Calculations on Ge3HfF10 [No. 47] with HSE06@PBE yield a calculated minimum direct band gap of 4.429 eV.
With hybrid DFT (HSE06), we obtain for Bi3Te2S [No. 164] (-2.4% biaxial strain in the (0001) plane) (remark: doubtful: the gap is so narrow that the bands may be crossed or inverted) a calculated minimum direct band gap of 0.272 eV.
With RPBE, we obtain for SnO2 [P42/mnm] (on the lattice of WO2) a calculated minimum direct band gap of 1.594 eV. When unstrained SnO2 (P42/mnm) is measured, the band gap is 3.6 eV (300 K, optical).
With DFT (r2SCAN), we obtain for ordered GeS0.25Se0.625Te0.125 [No. 6] (-2% uniaxial strain along [100]) a calculated minimum direct band gap of 0.722 eV.
Calculations on ScAlO3 [No. 155] (+1.2% uniaxial strain along [0001]) with optB88-vdW yield a calculated minimum direct band gap of 4.475 eV.
Calculations on GeSn2N4 [No. 11] with DFT-PBEsol yield a calculated minimum direct band gap of 0.322 eV.
Calculations on Ga2AlAs3 [No. 44] (-0.8% biaxial strain in the (001) plane) with HSEsol yield a calculated minimum direct band gap of 1.709 eV.
With GLLB-SC, we obtain for ordered PbTi0.5Zr0.5O3 [No. 123] (at 4.5 GPa) a calculated minimum direct band gap of 3.208 eV.
With HSE06@PBE, we obtain for Nb2O5 [No. 59] (+2% uniaxial strain along [001], other dimensions held) a calculated minimum direct band gap of 5.012 eV. Experimentally, unstrained Nb2O5 (orthorhombic, Pbam) has a band gap of 3.5 eV.
Calculations on Al4AsPSb2 [Pm] (at 3 GPa) with MS2 yield a calculated minimum direct band gap of 0.986 eV.
With WC, we obtain for MgSiO3 [No. 155] a calculated minimum direct band gap of 5.088 eV. In the lab, MgSiO3 (enstatite, Pbca) shows a band gap of 8.8 eV (300 K, normal-incidence specular reflectance).
Calculations on Ga3V3N8 [No. 174] (+1% biaxial strain in the (0001) plane) with DFT-PBE (remark: doubtful: the gap is so narrow that the bands may be crossed or inverted) yield a calculated minimum direct band gap of 0.628 eV.
Calculations on Cd3ZnS2Se2 [R3m] (+3% biaxial strain in the (11-20) plane, other dimensions held) with DFT-PBEsol yield a calculated minimum direct band gap of 0.311 eV.
Calculations on a two-dimensional structure of Hf4SnPtS12 with DFT (LDA) yield a calculated minimum direct band gap of 1.288 eV.
With HSE06+D3(BJ), we obtain for ordered ZnS0.5Te0.5 [No. 156] a calculated minimum direct band gap of 1.405 eV.
With DFT-PBE, we obtain for a two-dimensional structure of GaSe a calculated minimum direct band gap of 1.909 eV.
Calculations on MgHgZnTe3 [No. 8] with DFT-PBEsol yield a calculated minimum direct band gap of 0.779 eV.
Calculations on In2Ga2P3As [R3m] (+3% uniaxial strain along [0001]) with r²SCAN+rVV10 yield a calculated minimum direct band gap of 0.348 eV.
With DFT-PBE, we obtain for tetragonal CaTiO3 perovskite (+1.5% uniaxial strain along [100]) a calculated minimum direct band gap of 2.273 eV. As measured, unstrained CaTiO3 (orthorhombic perovskite, Pnma) has a smallest direct gap of 3.5 eV (Gamma-Gamma, approximate).
Calculations on PtSi3P2 [No. 1] with hybrid DFT (HSE06) yield a calculated minimum direct band gap of 1.759 eV.
Calculations on RbOH [P21/m] (+1.6% biaxial strain in the (001) plane) with B3LYP yield a calculated minimum direct band gap of 4.976 eV.
With r²SCAN+rVV10, we obtain for CsLiH4SO5 [No. 8] (+3% biaxial strain in the (001) plane, other dimensions held) a calculated minimum direct band gap of 4.945 eV.
Calculations on Tl2Y2S3O [No. 6] with HSE06@PBE yield a calculated minimum direct band gap of 2.520 eV.
Calculations on ordered Ba0.5Sr0.5ZrO3 [No. 123] with PBE0@PBE yield a calculated minimum direct band gap of 6.166 eV.